Simulation summary

## SrMgTi<sub>2</sub>N<sub>4</sub> in P4mm, No. 99
MACE-MPA-0+D3(BJ) (machine-learned potential) results
mean atomic volume: 13 Å³/atom

## tetragonal scheelite bismuth vanadate in I4<sub>1</sub>/a, No. 88, +1.6% equibiaxial strain in (001)
PBEsol results
mean atomic volume: 13 Å³/atom
experiment: unstrained BiVO4 (Pbcn): volume 13.51 Å³/atom (diffraction)